Simulation summary

r²SCAN+rVV10 predicts that Hf2S5 (Pmma) has a density of 5.69 g/cm³, an energy above competing phases of 10 meV/atom and a cohesive energy of 5.67 eV/atom.
r²SCAN predicts that ScAlSiO5 (C2/c, no. 15) has a volume of 10.9 Å³ per atom.
r²SCAN+rVV10 gives Bi2FeTe5 (P2_1/c, no. 14) a density of 7.07 g/cm³, an energy above competing phases of 44 meV/atom and a cohesive energy of 2.98 eV/atom.
r²SCAN predicts that CaO (F-43m) has a volume of 17.7 Å³ per atom. In the lab, CaO (Fm-3m) shows a volume of 13.91 Å³/atom (diffraction).
r²SCAN predicts that a (113)-oriented surface of WGe2 (Pnma, no. 62) has a work function of 4.54 eV.
r²SCAN gives VRu2B (P2_1/m, no. 11) a density of 9.72 g/cm³, an energy above competing phases of 44 meV/atom, a cohesive energy of 6.28 eV/atom and a states at Fermi level of 0.54 per eV per atom.
r²SCAN+rVV10 gives InVTe3 (P2_1/m, no. 11) a volume of 30.0 Å³ per atom.
r²SCAN predicts that Ag2Zn2SiO5 (Cmcm, no. 63) has a net moment of 0.00 μB per atom.